DFT results

crystal; space group; system; measured; theory; result
Ni3Au; Imm2; -; -; MACE-MPA-0 (machine-learned potential); "shear modulus (Hill average) 57.65 GPa; Young's modulus (Hill average) 155.2 GPa; Poisson's ratio (Hill average) 0.346; longitudinal speed of sound in a polycrystal 4.494 km/s; transverse speed of sound in a polycrystal 2.183 km/s; elastic Debye temperature 312.2 K"
D019 Fe3Sn; -; (0001) biaxial strain, ε = +1%; Fe3Sn (P63/mmc): net moment = 1.7 μB/atom (at 2 K, by SQUID magnetometry, on a single crystal); GGA-PBE; net magnetic moment 1.75 μB/atom
Bi2S3; Pnma; +1% uniaxial strain along [010]; -; PBE+D3(BJ); "hole mass (harmonic mean over directions) 1.851 m_e; energy relative to the unstrained cell 0.492 meV/atom; uniaxial stress, positive in tension 0.722 GPa"
orthorhombic HfZrNb2N4; #47; -; -; MACE-MPA-0 (machine-learned potential); formation energy -1.37 eV/atom